DFT results

At the DFT-HSE06 level, Fe2CoPd2Ni (No. 99) shows a cell volume per atom of 13.3 Å^3/atom.
According to DFT-HSE06, NiAuIn (Imma) has a cell volume per atom of 18.4 Å^3/atom.
At the HSE06+D3(BJ) level, I2BrF (No. 12) shows a cell volume per atom of 32.6 Å^3/atom.
At the DFT-r2SCAN level, Lu2TaNbSe8 (No. 5) shows a cell volume per atom of 24.2 Å^3/atom.
According to DFT-PBEsol, MgHfCuIn (Imm2) has a cell volume per atom of 18.3 Å^3/atom.
According to DFT-r2SCAN, Cd3Hg2Se5 (No. 160) has a cell volume per atom of 29.1 Å^3/atom.
According to DFT (LDA), K2NaAs (No. 216) has a cell volume per atom of 26.5 Å^3/atom.
According to DFT-r2SCAN, AgCu2Pt (No. 40) has a cell volume per atom of 14.0 Å^3/atom.
At the DFT (LDA) level, Ni2Al (No. 36) (pressurized to 10 GPa) shows a cell volume per atom of 10.6 Å^3/atom.
At the DFT-PBEsol level, PtTiGa (No. 194) shows a cell volume per atom of 15.1 Å^3/atom.
According to DFT-PBEsol, MgZn4Se3Te2 (Cm) (+2% biaxial strain in the (001) plane) has a cell volume per atom of 25.8 Å^3/atom.
At the DFT (LDA) level, BaAg2GaGe (No. 107) shows a cell volume per atom of 21.7 Å^3/atom.
At the DFT-PBEsol level, CrAu5 (P2/m) (remark: not the ground state; doubtful: it relaxed to a cell whose proportions differ from the given one's by over 8%) shows a cell volume per atom of 16.6 Å^3/atom.
At the MACE-MPA-0 (machine-learned potential) level, Mg4LaAg (P4/mmm) shows a cell volume per atom of 24.2 Å^3/atom.
According to r²SCAN-L, Hf3TiN4 (Pmmm) has a cell volume per atom of 11.1 Å^3/atom.
At the Stillinger-Weber (force field) level, CdHgTe2 (P-4m2) (at 8 GPa) shows a cell volume per atom of 29.0 Å^3/atom.
According to DFT-r2SCAN, InAlN2 (No. 160) ((10-10) plane strained biaxially by -0.8%) has a cell volume per atom of 12.8 Å^3/atom.
At the DFT-r2SCAN level, BaAl2Sn3 (No. 191) shows a cell volume per atom of 28.2 Å^3/atom.
According to SevenNet-l3i5 (machine-learned potential), TiAu2Ga (No. 194) has a cell volume per atom of 17.9 Å^3/atom.
At the DFT-PBEsol level, KSr2O6I (No. 148) ((11-20) plane strained biaxially by -1.5%) shows a cell volume per atom of 15.1 Å^3/atom.
According to PET-OMAD-S (machine-learned potential), LiCuGa2Se4 (No. 121) has a cell volume per atom of 22.0 Å^3/atom.
At the GAM level, La3BiSe3 (No. 12) shows a cell volume per atom of 39.1 Å^3/atom.
At the PET-OMat-S (machine-learned potential) level, KNa2As (No. 225) shows a cell volume per atom of 25.8 Å^3/atom.
As measured, NbPd3 (I4/mmm) has a volume of 14.90 Å³/atom (diffraction). At the WC level, D022 NbPd3 (No. 139) shows a cell volume per atom of 15.1 Å^3/atom.